DFT results

Ba2ScTaO6 (Pmm2), -3% biaxial strain in the (010) plane | MACE-MPA-0 (machine-learned potential) | average volume per atom: 14.0 A^3/atom
γ-CuI | PBEsol+D3(BJ) | average volume per atom: 25.3 A^3/atom; vs measured: volume 29.08 Å³/atom (diffraction)
matlockite-type BiOCl, -1% uniaxial strain along [001] | DFT (LDA) | average volume per atom: 17.6 A^3/atom; vs measured: unstrained BiOCl (P4/nmm): volume 18.52 Å³/atom (diffraction)
SnSiO4 (Cmmm), +1.5% biaxial strain in the (001) plane | rev-vdW-DF2 | average volume per atom: 10.5 A^3/atom
TaNb2C3 (P-6m2) | DFT-PBEsol | average volume per atom: 11.3 A^3/atom
HfTaC2 (R-3m), +1.6% uniaxial strain along [1-100] | PET-OMAD-S (machine-learned potential) | average volume per atom: 11.6 A^3/atom
SnF2 (P41212), started as P212121 | PET-OMat-S (machine-learned potential) | average volume per atom: 19.4 A^3/atom; vs measured: SnF2 (P212121): volume 18.11 Å³/atom (diffraction)
super-tetragonal BiFeO3, -1.5% biaxial strain in the (001) plane | rev-vdW-DF2 | average volume per atom: 13.0 A^3/atom; vs measured: unstrained BiFeO3 (R3c): volume 12.36 Å³/atom (296 K, diffraction)
SnSi4C2Ge3 (Cm), +2% biaxial strain in the (001) plane | GFN1-xTB (tight binding) | average volume per atom: 18.6 A^3/atom
SOD-MgO | rigid-ion Morse (force field) | average volume per atom: 15.0 A^3/atom; vs measured: MgO (Fm-3m): volume 9.28 Å³/atom (77 K, diffraction)
C2Ge5Si5 (Pm) | MACE-MPA-0 (machine-learned potential) | average volume per atom: 17.9 A^3/atom
MgSnO3 (R3c), -2% uniaxial strain along [0001] | DFT-PBEsol | average volume per atom: 11.1 A^3/atom